Compound  Space group  System  Theory  Remark  Result  experiment
ZrPbS3Se  Cmc21  -  HSE06+D3(BJ)  -  hole effective mass (harmonic mean over directions) 0.437 m_0  -
Ca<sub>2</sub>Ag<sub>3</sub>  Immm  -  r²SCAN+rVV10  -  average volume per atom 24 Å³/atom  -
CaO2  C2/c  -  r²SCAN  -  average volume per atom 13 Å³/atom  -
Zr<sub>4</sub>V<sub>4</sub>SnGe<sub>3</sub>  I4mm  -  HSE12s  -  theoretical E<sub>gap</sub> 0.0 eV  -
Bi<sub>2</sub>Se<sub>3</sub>  P2<sub>1</sub>/m  -  r²SCANh+SOC  -  theoretical E<sub>gap</sub> 1.0 eV  Bi2Se3 (tetradymite, R-3m): band gap 0.27 eV (298 K)
Tl<sub>2</sub>HfBr<sub>2</sub>I<sub>4</sub>  C2/m  -  GGA-PBEsol  -  theoretical E<sub>gap</sub> 2.0 eV  -
Pb7S3Se4  R3m  -  r²SCAN  -  average volume per atom 28 Å³/atom  -
CaLa2Se4  Fd-3m  -  r²SCAN  doubtful  hole effective mass (harmonic mean over directions) 1.014 m_0  -
TaNb<sub>2</sub>VN<sub>4</sub>  Pmm2  -  PET-OMAD-S (machine-learned potential)  -  E<sub>f</sub> -1.3 eV/atom  -
Ba<sub>2</sub>Zn<sub>2</sub>AsSbF<sub>2</sub>  P4mm  -  GAM  -  average volume per atom 24 Å³/atom  -
NbP  Cmcm  -  GGA-PBEsol  -  lowest optical phonon frequency at Γ (imaginary shown as negative) 121.9 cm-1  -
Zr3In  Pm-3n  -  GGA-PBEsol  -  ν<sub>H</sub> 0.288; speed of sound (longitudinal, polycrystalline) 4.854 km s⁻¹; v<sub>t</sub> (polycrystal) 2.650 km s⁻¹; Debye temperature from elastic constants 315.7 K  -
zinc-blende CuO  -  under uniaxial strain of -1.2% in the [110] direction  HISS  doubtful: the cells may differ in a second way, such as a distortion that only some of them made, so their differences needn't come from the stated change; without LO-TO splitting  ω<sub>max</sub>(Γ) 450 cm-1  unstrained CuO (monoclinic (tenorite), C2/c): highest zone-centre phonon 625 cm⁻¹ (powder, 300 K, Raman spectroscopy)
beta-MoNi<sub>4</sub>  -  -  GGA-PBEsol  -  lowest optical phonon frequency at Γ (imaginary shown as negative) 205.6 cm-1  -
MnO  P42/mmc  -  GGA-PBEsol  not the ground state  magnetic moment per atom 1.6 Bohr magnetons per atom  -
LuAuO2  R-3m  -  HSE06  doubtful: two programs disagree under PBEsol  theoretical E<sub>gap</sub> 3.6 eV  -
CdZnTe<sub>2</sub>  R3m  strained +2.25% in shear between [1-100] and [0001]  MS1  -  total energy per atom referenced to zero strain 1.310 meV per atom; shearing stress 0.376 GPa  -
SiGe<sub>5</sub>P<sub>6</sub>  Cm  -  rVV10  -  compression modulus 40 GPa  -
Hg<sub>2</sub>Zn<sub>3</sub>SSe<sub>4</sub>  R3m  +2.4% isotropic strain within the (11-20) plane  Stillinger-Weber (force field)  without LO-TO splitting  ω<sub>max</sub>(Γ) 399 cm-1  -
Ir<sub>2</sub>PtNi  I-4m2  -  r²SCAN  -  unit cell dimension a 3.786 angstrom; unit cell dimension c 7.585 angstrom; calculated density 19.49 g/cm^3; mean distance to the closest neighbouring atom 2.677 angstrom; minimum first-shell distance around Ni 2.677 angstrom; maximum first-shell bond length around nickel 2.680 angstrom  -
TiCu<sub>3</sub>  Pm-3m  -  HSE06  -  average DOS within approximately ±0.2 eV of the Fermi level 0.738 states/eV per atom; spin polarisation near the Fermi level 42.26 %; maximum local spin moment 1.420 μ_B  -
Ta<sub>2</sub>Mo<sub>2</sub>CN  Pm  -  GGA-PBEsol  -  E<sub>f</sub> -0.5 eV/atom  -
Au2HPS4  P1  +1% biaxial strain in the (001) plane  GGA-PBEsol  -  average volume per atom 22 Å³/atom  -
AuAs  Cmcm  with the lattice vectors of AuSb  BEEF-vdW  -  average DOS within approximately ±0.2 eV of the Fermi level 0.546 states/eV per atom; average Fermi velocity 5.074 10⁵ m/s  -
Ru5Ni  P-6m2  +1.2% uniaxial strain along [1-100]  PET-OMat-S (machine-learned potential)  without LO-TO splitting  ω<sub>max</sub>(Γ) 262 cm-1  -
NiCu<sub>4</sub>Sn  F-43m  -  HSEsol  -  theoretical E<sub>gap</sub> 0.0 eV  -
BiZn₄CsAs₂  P4/mmm, no. 123  at 1 GPa  mBEEF  -  average DOS within approximately ±0.2 eV of the Fermi level 0.077 states/eV per atom  -
2H-WS<sub>2</sub>  -  -2% isotropic strain within the (0001) plane  r²SCAN+rVV10  -  theoretical E<sub>gap</sub> 1.2 eV  unstrained WS2 (P63/mmc): band gap 1.38 eV
In<sub>2</sub>GaAl<sub>2</sub>N<sub>5</sub>  I-4m2  -  optB86b-vdW  doubtful: it includes the strain energy of another functional's geometry  E<sub>f</sub> -0.7 eV/atom  -
GaPOS<sub>3</sub>  P1  -  MACE-MPA-0 (machine-learned potential)  -  E<sub>f</sub> -0.8 eV/atom  -
Mo3Bi  Pm-3n  -  GGA-PBEsol  -  compression modulus 215 GPa  -
CoC<sub>2</sub>N<sub>2</sub>S<sub>2</sub>  C2/m  at 1 GPa  r²SCAN+rVV10  -  maximum local spin moment 2.467 μ_B  CoC2N2S2 (C2/m) at ambient pressure: ordered moment 3.02 μB (for Co, 1.5 K, neutron powder diffraction)